Simulation summary

Y4Rh3Pd (space group P4/mmm) by r²SCAN+SOC => density of states within about 0.4 eV of the Fermi energy 0.491 states/eV per atom
WC-type ZrTe, Ca atom occupying a Zr lattice site, with 12.5% calcium by DFT-LDA => density of states within about 0.4 eV of the Fermi energy 0.631 states/eV per atom
Sc2TeS (space group P63/mmc) by DFT (r2SCAN) => density of states within about 0.4 eV of the Fermi energy 0.403 states/eV per atom
tetragonal AgCu6 (space group I4/mmm, no. 139), In atom occupying an Ag lattice site, substituted fraction x = 1/5 by DFT-LDA => density of states within about 0.4 eV of the Fermi energy 0.287 states/eV per atom
β-NiAl, vanadium atom occupying a Ni lattice site, substituted fraction x = 1/16 by vdW-DF => density of states within about 0.4 eV of the Fermi energy 0.544 states/eV per atom
tetragonal CuSbAs2 (space group I-42d, no. 122), Ge atom occupying a Sb lattice site, substituted fraction x = 1/8 by DFT (PBEsol) => density of states within about 0.4 eV of the Fermi energy 0.213 states/eV per atom
TaSiC2 (space group Cm) by HSE12s => density of states within about 0.4 eV of the Fermi energy 0.231 states/eV per atom
hexagonal TaNb6C2N5 (space group P-6m2, no. 187), O atom occupying a N lattice site (site 1 of 3), with 6.67% oxygen by hybrid DFT (HSE06) => density of states within about 0.4 eV of the Fermi energy 0.258 states/eV per atom
monoclinic PtPd3Ni4Si8 (space group Pm, no. 6), neutral Pd-site vacancy (site 1 of 3), 32-atom simulation cell by DFT (PBEsol) => density of states within about 0.4 eV of the Fermi energy 0.282 states/eV per atom
L12 Fe3Ge by hybrid DFT (HSE06) => density of states within about 0.4 eV of the Fermi energy 0.366 states/eV per atom, spin polarisation of the electronic states near the Fermi level -28.32 %, maximum atom-resolved spin moment 3.004 μB; vs experimental value: ordered moment = 2.2 μB (for Fe, magnetization and Mossbauer spectroscopy)
tetragonal CdSn2S3 (space group I4/mmm, no. 139) by r²SCAN+rVV10 => density of states within about 0.4 eV of the Fermi energy 0.063 states/eV per atom
Pt3Al (space group P4/mbm), Cr substituting for Pt (site 1 of 3), 1 in 24 by DFT (r2SCAN) => density of states within about 0.4 eV of the Fermi energy 0.501 states/eV per atom, spin polarisation of the electronic states near the Fermi level 8.78 %, net spin magnetic moment per cell 3.224 μB, maximum atom-resolved spin moment 3.352 μB
Zr2Si (space group I4/mcm) by AM05 => density of states within about 0.4 eV of the Fermi energy 0.605 states/eV per atom
Sn4SbAs2 (space group I-42m) by hybrid DFT (HSE06) => density of states within about 0.4 eV of the Fermi energy 0.284 states/eV per atom
triclinic Pt5Se7Te3 (space group P1, no. 1), Sb atom occupying a Te lattice site (site 3 of 3), substituted fraction x = 1/6 by r²SCAN+D3(BJ) => density of states within about 0.4 eV of the Fermi energy 0.236 states/eV per atom
trigonal Co3Ni5Cu2 (space group P3m1, no. 156) by PBEsol+SOC => density of states within about 0.4 eV of the Fermi energy 1.126 states/eV per atom, maximum atom-resolved spin moment 1.715 μB, largest absolute orbital contribution to an atom's magnetic moment 0.074 μB
orthorhombic ScCoSn4 (space group Fmmm, no. 69), Zn atom occupying a Co lattice site, substituted fraction x = 1/4 by hybrid DFT (HSE06) => density of states within about 0.4 eV of the Fermi energy 0.451 states/eV per atom
orthorhombic MnFe4B2P (space group Fmmm, no. 69), Re atom occupying a Mn lattice site, substituted fraction x = 1/4 by DFT (r2SCAN) => density of states within about 0.4 eV of the Fermi energy 0.541 states/eV per atom, spin polarisation of the electronic states near the Fermi level -30.27 %, net spin magnetic moment per cell 42.79 μB, maximum atom-resolved spin moment 2.859 μB
tetragonal Zr2PdSb3 (space group P-4m2, no. 115), neutral Sb-site vacancy (5-fold site), 24-atom simulation cell by r²SCAN-L => density of states within about 0.4 eV of the Fermi energy 0.552 states/eV per atom
tetragonal SrPd4Si2 (space group P4_2/mnm, no. 136), neutral Pd interstitial, 28-atom simulation cell by rMGGAC => density of states within about 0.4 eV of the Fermi energy 0.378 states/eV per atom
orthorhombic Nb2WReSe8 (space group Pmm2, no. 25), Sb atom occupying a Se lattice site (site 3 of 4), substituted fraction x = 1/16 by r²SCAN+D3(BJ) => density of states within about 0.4 eV of the Fermi energy 0.308 states/eV per atom, spin polarisation of the electronic states near the Fermi level -20.06 %, net spin magnetic moment per cell 3.236 μB, maximum atom-resolved spin moment 0.475 μB
monoclinic Hf2Co3Si4 (space group P2_1/c, no. 14) by hybrid DFT (HSE06) => density of states within about 0.4 eV of the Fermi energy 0.291 states/eV per atom
tetragonal YZr2Ni9 (space group P4/mmm, no. 123) by HLE17 (remark: doubtful) => density of states within about 0.4 eV of the Fermi energy 0.151 states/eV per atom
Nb6Zn7 (space group R-3m) by DFT (PBEsol) => density of states within about 0.4 eV of the Fermi energy 0.673 states/eV per atom
tetragonal YB4 (space group P4/mbm, no. 127), Br atom occupying a B lattice site (site 2 of 3), with 6.25% bromine by DFT-LDA => density of states within about 0.4 eV of the Fermi energy 0.222 states/eV per atom
cubic RuPd7 (space group Fm-3m, no. 225), neutral Pd-site vacancy (next to 12 Pd), 32-atom simulation cell by hybrid DFT (HSE06) => density of states within about 0.4 eV of the Fermi energy 1.070 states/eV per atom
triclinic SrAu10Zn2 (space group P-1, no. 2), neutral Au-site vacancy (site 3 of 6), 26-atom simulation cell by hybrid DFT (HSE06) => density of states within about 0.4 eV of the Fermi energy 0.256 states/eV per atom
Mg2InBi (space group Pmmn), Cd substituting for In, 1 in 8 by DFT (r2SCAN) => density of states within about 0.4 eV of the Fermi energy 0.420 states/eV per atom
tetragonal Hf3Ru2Ir (space group P4/mmm, no. 123), neutral Hf-site vacancy (next to 8 Ru), 24-atom simulation cell by DFT (r2SCAN) => density of states within about 0.4 eV of the Fermi energy 0.269 states/eV per atom
tetragonal Mg4La5Al (space group P4/mmm, no. 123) by OFR2 => density of states within about 0.4 eV of the Fermi energy 1.000 states/eV per atom
NbMo3Se4Te4 (space group P3m1), Cr substituting for Mo (next to 6 Se), 1 in 9 by MS0 (remark: doubtful: the cells may be in different spin or electronic states, so their differences needn't come from the stated change) => density of states within about 0.4 eV of the Fermi energy 0.295 states/eV per atom, spin polarisation of the electronic states near the Fermi level -4.59 %, net spin magnetic moment per cell 2.456 μB
C54-TiSi2, Sn atom occupying a Ti lattice site, substituted fraction x = 1/12 by hybrid DFT (HSE06) => density of states within about 0.4 eV of the Fermi energy 0.287 states/eV per atom